Computed values

Calculations on CuZnO$_{2}$ (space group P3m1, trigonal) ([1$\bar{1}$00]–[0001] shear strain: +1.12%) with DFT (PBEsol) yield a calculated band gap of 0.00 eV.
With DFT (PBEsol), we obtain for TiNbGa2 (space group Pmmm) (-2.25% biaxial strain in the (001) plane) a density of states within about 0.2 eV of the Fermi level of 0.468 states/eV per atom, a mean Fermi velocity of 4.963 10⁵ m/s and an energy relative to the unstrained cell of 14.83 meV/atom.
Calculations on Ba3CdF8 (space group Pm) (+1.2% uniaxial strain along [100]) with DFT (PBEsol) yield an energy relative to the unstrained cell of 0.273 meV/atom and a uniaxial stress, positive in tension of 0.714 GPa.
With PBE+D3, we obtain for SiO$_{2}$ (space group P6$_{3}$22, hexagonal) a calculated smallest direct gap of 5.485 eV. When SiO2 (P42/mnm) is measured, the optical gap is 8.75 eV (single crystal, 290 K, optical absorption threshold).
Calculations on CoNi$_{7}$Ge$_{4}$Si$_{4}$ (space group Pm, monoclinic) (-2% equibiaxial strain in (010)) with DFT (r2SCAN) yield a lattice constant a of 5.078 Å, a lattice constant b of 3.457 Å, a lattice constant c of 11.24 Å, a density of 7.345 g/cm³, a mean distance to the nearest neighbour of 2.280 Å and a shortest distance from Si to its first shell of neighbours of 2.232 Å.
With DFT (PBEsol), we obtain for Ga$_{2}$PAs (space group P$\bar{4}$m2, tetragonal) (at the lattice parameters of Al$_{2}$PAs) an elastic constant C13 of 49.65 GPa, an elastic constant C33 of 116.9 GPa, an elastic constant C44 of 59.63 GPa, a Poisson's ratio (Hill average) of 0.230, a longitudinal speed of sound in a polycrystal of 5.364 km/s and a transverse speed of sound in a polycrystal of 3.176 km/s.
With GW (G0W0@PBE), we obtain for TiPtSi (space group F$\bar{4}$3m, cubic) (at the lattice parameters of TiNiSi) a calculated band gap of 1.42 eV.
Calculations on γ-Si$_{3}$N$_{4}$ with DFT (PBEsol) (remark: doubtful: it includes the strain energy of another functional's geometry) yield an energy relative to the P63/m structure of 82.64 meV/atom.
Calculations on Ta$_{2}$O$_{5}$ (space group Pmmn, orthorhombic) (uniaxial [001] strain of -1.5%) with revPBE yield a hole mass (harmonic mean over directions) of 2.027 m_e.
With DFT (PBE), we obtain for CSi$_{3}$ (space group P$\bar{4}$m2, tetragonal) (at p = 3 GPa) a lattice constant a of 3.411 Å, a lattice constant c of 4.996 Å, a density of 2.750 g/cm³, a mean distance to the nearest neighbour of 2.051 Å, a shortest distance from Si to its first shell of neighbours of 1.978 Å and a longest distance from Si to its first shell of neighbours of 2.268 Å.
Calculations on CoVO4 (space group Cmmm) with DFT-LDA yield a density of states within about 0.2 eV of the Fermi level of 0.498 states/eV per atom.
With DFT (r2SCAN), we obtain for Ge$_{3}$HfSn$_{2}$O$_{9}$ (space group P4mm, tetragonal) (at the lattice parameters of Ge$_{3}$HfTi$_{2}$O$_{9}$) a mean electron effective mass of 0.43 m_e.
With SevenNet-0 (machine-learned potential), we obtain for PrOCl (space group P4/nmm, tetragonal) (ε$_{biax}$ = +3% in the (001) plane, all other strains zero) an energy relative to the unstrained cell of 17.77 meV/atom and a mean in-plane stress, positive in tension of 4.588 GPa.
Calculations on trigonal Se (space group P3$_{2}$21, trigonal) (+0.8% equibiaxial strain in (10$\bar{1}$0)) with hybrid DFT (HSE06) yield a calculated band gap of 1.01 eV. In experiments on unstrained Se (grey (trigonal), P3121), the band gap is 1.8 eV.
Calculations on rock-salt InN with optB88-vdW (remark: without LO-TO splitting) yield a highest zone-center phonon frequency of 238 cm-1. Measurements on InN (F-43m) find a highest zone-centre phonon of 457 cm⁻¹ (film, Raman scattering).
With HSE06@PBE, we obtain for Li$_{2}$MgTa$_{2}$O$_{7}$ (space group I4/mmm, tetragonal) a calculated band gap of 4.03 eV.